Calculated properties

crystal & space group & observed & method & result \\
\hline
orthorhombic ferric chloride (FeCl3) & Imm2 & - & HSE06+D3 & theoretical band gap 3.38 eV \\
tetragonal rubidium perchlorate (RbClO4) & I-4 & RbClO4 (Pnma): formation enthalpy = -437.2 kJ/mol (298.15 K, evaluated thermochemical table) & r2SCAN+rVV10 & formation energy from the elements -0.78 eV atom⁻¹ \\
NaUOsO6 & P-31c & - & r²SCAN & theoretical band gap 0.78 eV \\
ilmenite-type TlSbO3 & - & - & HSE & theoretical band gap 3.26 eV \\